Computed values

| Compound | Space group | System | Method | Remark | Result | experimental value |
|---|---|---|---|---|---|---|
| potassium niobium oxide (K₃NbO₄) | I-42m, no. 121 | - | DFT-LDA | - | average electron effective mass 0.65 m_e | - |
| lithium beryllium tin selenide (Li₂BeSnSe₄) | I-4, no. 82 | - | DFT-LDA | - | calculated lowest direct bandgap 1.771 eV | - |
| FeCo3Ni2 | Cmmm | - | EAM (force field) | - | bulk modulus B_0 168 GPa | - |
| Ir₇Al₃ intermetallic | C2/m, no. 12 | (010) in-plane biaxial strain of -1% | GGA-PBEsol | - | D(E) averaged from about 0.2 eV below to about 0.2 eV above E_F 0.497 states/eV per atom; E_strain 3.900 meV per atom; mean in-plane normal stress in the tension-positive convention -4.734 GPa | - |
| Na₄SrCO | P-6m2, no. 187 | - | GGA-PBEsol | - | volume 20.7 Å³ per atom | - |
| Cs₄KCuO₂Se | P4/mmm, no. 123 | - | r²SCAN | - | calculated bandgap 1.07 eV | - |
| Mg₃S₂Te | P6₃mc, no. 186 | - | ωB97X | - | calculated lowest direct bandgap 6.735 eV | - |
| copper vanadium telluride (Cu₂VTe₃) | P2₁/m, no. 11 | - | rev-vdW-DF2 | - | volume 23.3 Å³ per atom | - |
| FeNi₅ intermetallic | P4/mmm, no. 123 | (001) in-plane biaxial strain of +3% | AM05 | - | D(E) averaged from about 0.2 eV below to about 0.2 eV above E_F 1.356 states/eV per atom; spin polarization around the Fermi energy -74.35 %; largest local spin magnetic moment μ_spin 2.605 μ_B | - |
| TiSnTaS6 | P3m1 | -1% uniaxial strain along [11-20] | HSE06+D3(BJ) | - | volume 19.1 Å³ per atom | - |
| SrAg₂GeS₂Se₂ | P1, no. 1 | P1-ordered, unlike-pair fraction 50% | r²SCAN | - | volume 24.2 Å³ per atom | - |
| MgHg₅S₂Te₄ | P3m1, no. 156 | (0001) in-plane biaxial strain of +1.2% | DFT-LDA | - | volume 30.7 Å³ per atom | - |
| LaPdSn₂ intermetallic | Cmcm, no. 63 | - | PET-OMAD-S (machine-learned potential) | - | volume 24.5 Å³ per atom | - |
| K₂SeCl₂Br₄ | I4/m, no. 87 | - | GGA-PBEsol | - | heat of formation -1.11 eV per atom | - |
| HfPt₂ intermetallic | I4/mmm, no. 139 | - | r²SCAN | - | volume 17.2 Å³ per atom | - |
| V₂CSb | P6₃/mmc, no. 194 | - | r2SCAN+SOC | - | D(E) averaged from about 0.2 eV below to about 0.2 eV above E_F 0.925 states/eV per atom | - |
| potassium manganese arsenide (KMn₄As₃) | P4/mmm, no. 123 | - | HSE | - | net magnetic moment μ 2.38 μ_B/atom | - |
| iron platinum selenide (FePtSe) | P-3m1, no. 164 | - | rSCAN | - | D(E) averaged from about 0.2 eV below to about 0.2 eV above E_F 0.611 states/eV per atom; spin polarization around the Fermi energy 3.92 %; largest local spin magnetic moment μ_spin 2.809 μ_B | - |
| lithium bismuth selenide (Li₃BiSe₄) | Cmmm, no. 65 | - | PET-OMAD-S (machine-learned potential) | - | heat of formation -0.69 eV per atom | - |
| Sb4SSeTe4 | Cm | - | HSE06+D3(BJ) | doubtful: it includes the strain energy of another functional's geometry | heat of formation -0.15 eV per atom | - |
| 2H-LiTaS₂ | P6₃/mmc, no. 194 | - | SevenNet-0 (machine-learned potential) | - | lowest q = 0 optical phonon frequency ν_opt (minus sign if imaginary) 31.47 1/cm | - |
| SnNS₃ | R-3, no. 148 | - | DFT-LDA | doubtful: it includes the strain energy of another functional's geometry | heat of formation -0.14 eV per atom | - |
| CoNiAl intermetallic | P3m1, no. 156 | - | PET-OMat-S (machine-learned potential) | - | isotropic shear modulus μ (Hill approximation) 66.94 GPa; aggregate Young's modulus Y (VRH) 174.3 GPa; C11 224.6 GPa; C12 110.7 GPa; C13 89.70 GPa; C33 298.4 GPa | - |
| strontium lead hydride (Sr₂PbH₈) | C2/m, no. 12 | with the lattice vectors of Sr₂SnH₈ | GW (G0W0@r2SCAN) | - | calculated lowest direct bandgap 3.172 eV | - |
| cobalt platinum nickel silicide (CoPtNiSi₃) | Pmm2, no. 25 | -3.6% uniaxial strain parallel to [100] | PET-OMat-S (machine-learned potential) | doubtful: it relaxed to a cell whose proportions differ from the given one's by over 8% | E_strain 0.424 meV per atom; σ (uniaxial, tension positive) -0.268 GPa | - |
| Ba₂Sr₄N₃H₃ | C2/m, no. 12 | (010) in-plane biaxial strain of +1% | r²SCAN | - | average electron effective mass 0.60 m_e | - |
| Mg₄PdHg₂ intermetallic | R-3m, no. 166 | - | WC | - | D(E) averaged from about 0.2 eV below to about 0.2 eV above E_F 0.307 states/eV per atom | - |
| ordered AlAs₀.₇₅Sb₀.₂₅ | R3m, no. 160 | ε = +2% along [0001], all other strain components zero | GGA-PBEsol | - | harmonic average of the effective mass of holes over crystal directions 0.238 m_e; E_strain 3.807 meV per atom; σ (uniaxial, tension positive) 2.522 GPa | - |
| Hf₄SiC₃ | P6₃/mmc, no. 194 | - | LDA (VWN) | doubtful | D(E) averaged from about 0.4 eV below to about 0.4 eV above E_F 0.199 states/eV per atom | - |
| PbGe3O8 | Immm | - | SCAN+rVV10 | - | calculated lowest direct bandgap 0.969 eV | - |
| C₂P₄O₄Se₃ | C2/c, no. 15 | - | r2SCAN+D3(BJ) | - | heat of formation -0.61 eV per atom | - |
| C₂N₂S₃ | Pnma, no. 62 | - | SevenNet-l3i5+D3(BJ) (machine-learned potential) | doubtful: it relaxed to a cell whose proportions differ from the given one's by over 8% | volume 18.1 Å³ per atom | volume = 19.37 Å³/atom (diffraction) |